| formula | space group | case | lab value | method | remark | result |
|---|---|---|---|---|---|---|
| CoNiAl2 | #4 | - | - | DFT-PBE | - | shortest distance between two atoms 2.389 Å |
| ordered Ba0.5Sr0.5Hf0.5Zr0.5O3 | #82 | - | - | HSE06@PBE | - | computed smallest direct gap 5.474 eV |
| InAl5 | C2/m | neutral Al vacancy (site 1 of 3), 36-atom cell | - | revTPSS | - | density of states within about 0.4 eV of the Fermi level 0.430 states/eV per atom |
| B20 CoSi | P213 | - | a = 4.43 Å (cubic), density = 6.58 g/cm³ | DFT-PBEsol | - | lattice constant a 4.399 Å; density 6.791 g/cm³; mean distance to the nearest neighbour 2.305 Å; shortest distance between two atoms 2.305 Å |
| KYS2 | R-3m | - | a = 4.022, c = 21.856 Å (NaFeO2 type) | DFT-PBE | - | lattice constant a 4.046 Å; lattice constant c 22.05 Å; density 3.063 g/cm³; mean distance to the nearest neighbour 2.876 Å; shortest distance between two atoms 2.767 Å |
| ordered Cd0.5Zn0.5Se (11-20) | #156 | 6.2 Å film | bulk Cd0.5Zn0.5Se (alloy, F-43m): band gap = 2.1 eV (experimental value quoted from Adachi's 2009 compilation) | DFT-PBE | - | computed band gap 1.97 eV |
| rutile VO2 | P42/mnm | - | - | RPBE | - | density of states within about 0.2 eV of the Fermi level 0.533 states/eV per atom; spin polarisation near the Fermi level 99.90 %; largest spin moment on one atom 1.067 μB |
| graphite (C) | P63/mmc | B substituting for C (site 1 of 2), under +3% of biaxial strain in the (0001) plane, 1 in 48 | - | rVV10 | - | substitution energy 0.30 eV |
| lanthanum oxyiodide (LaOI) | #129 | freestanding sheet, 1 layer | - | SevenNet-l3i5+D3(BJ) (machine-learned potential) | - | cleavage energy 0.29 J/m2 |
| LiNbO3-type magnesium metasilicate | - | - | - | DFT-r2SCAN | - | mean electron effective mass 0.44 m_e |
| zinc-blende InP | F-43m | (110) surface, 6.2 Å film | - | DFT-PBEsol | - | mean distance to the nearest neighbour 2.526 Å; distance between the film's outermost nuclei 4.613 Å; shortest distance between two atoms 2.509 Å |
| ferroelectric sodium nitrite (100) | - | 8.9 Å film | - | DFT-r2SCAN | - | surface energy 0.26 J/m2 |
| hcp cobalt (0001) | - | 6.0 Å film | work function = 5.1 eV (hcp, (0001) face, 300 K, photoemission) | DFT-PBEsol | - | work function 4.95 eV |
| ordered In0.5Al0.5Sb | #115 | - | - | DFT (LDA) | - | computed widest gap near the Fermi level 0.558 eV; computed gap between filled and empty levels 0.558 eV |
| CsRbPtCl6 (110) | #216 | 7.4 Å film | - | DFT-PBE | - | electron affinity 4.61 eV |
| Ti3Cu2Al | #59 | - | - | EAM (force field) | doubtful: it relaxed to a cell whose proportions differ from the given one's by over 8% | shear modulus (Hill average) 30.08 GPa; Young's modulus (Hill average) 80.40 GPa; Poisson's ratio (Hill average) 0.337; longitudinal speed of sound in a polycrystal 4.812 km/s; transverse speed of sound in a polycrystal 2.388 km/s; elastic Debye temperature 319.2 K |
| InBP2 | R3m | (11-20) surface, 5.4 Å film | - | DFT-PBEsol | doubtful: it includes the strain energy of another functional's geometry | surface energy 0.23 J/m2 |
| ordered WS1.5Se0.5 | #164 | neutral missing W atom (VW) (next to 3 S and 3 Se), 36-atom cell | - | r2SCAN+D3(BJ) | - | computed gap between filled and empty levels 0.000 eV |
| tetragonal Ba122 | - | neutral missing Ba atom (VBa), 25-atom cell | - | DFT-PBEsol | doubtful | density of states within about 0.4 eV of the Fermi level 0.876 states/eV per atom |
| ordered Hf0.5Ti0.5MoSi2 (100) | #12 | 6.3 Å film | - | DFT-r2SCAN | - | surface energy 2.27 J/m2 |
| Pt2Ga3 (0001) | #164 | 15.8 Å film | - | DFT-r2SCAN | - | surface energy 1.22 J/m2 |
| FePt2Ni4 | R-3m | - | - | EAM (force field) | - | shear modulus (Hill average) 57.90 GPa; Young's modulus (Hill average) 157.0 GPa; elastic constant C11 281.5 GPa; elastic constant C12 143.8 GPa; elastic constant C13 119.9 GPa; elastic constant C33 300.3 GPa |
| vacancy-ordered double perovskite cesium tin(IV) iodide (111) | - | 13.9 Å film | - | AM05 | doubtful: it includes the strain energy of another functional's geometry | surface energy 0.06 J/m2 |
| Sc4In3N7 | #12 | neutral antisite Sc on the In sublattice (ScIn) (site 2 of 2), 28-atom cell | - | DFT-r2SCAN | - | mean outward shift of the defect site's first shell of neighbours -0.047 Å; largest shift of a host atom 0.068 Å |
| aluminum arsenide (AlAs) | - | (10-10) slab, about 14 Å thick, with Sb for the outermost As | - | DFT (LDA) | - | electron affinity 4.04 eV |
| ordered NbW0.5Mo0.5 | #10 | - | - | DFT (LDA) | - | density of states within about 0.4 eV of the Fermi level 0.686 states/eV per atom |
| ferroelectric orthorhombic hafnium oxide (100) | - | 7.8 Å film | HfO2 (phase not stated): electron affinity = 2.7 eV | HSE06@PBE | doubtful: a label or description may not fit the structure that was computed | electron affinity 2.53 eV |
| MnP-type IrSi | Pnma | (001) surface, 12.5 Å film | - | DFT-r2SCAN | - | density of states within about 0.2 eV of the Fermi level 0.426 states/eV per atom |
| VTaC2 | #166 | Hf atom occupying a Ta lattice site (Hf_Ta), 25% Hf | - | DFT (LDA) | - | density of states within about 0.4 eV of the Fermi level 0.433 states/eV per atom |
| Cd2AsI | #160 | - | - | RPBE | - | computed gap between filled and empty levels 0.000 eV |
| silica (SiO2) | #82 | neutral missing Si atom (VSi), 36-atom cell, O-rich | - | TPSS | doubtful: it includes the strain energy of another functional's geometry | formation energy 4.99 eV |
| B1 cadmium oxide (001) | - | 7.0 Å film | - | PW91 | - | density of states within about 0.2 eV of the Fermi level 0.059 states/eV per atom |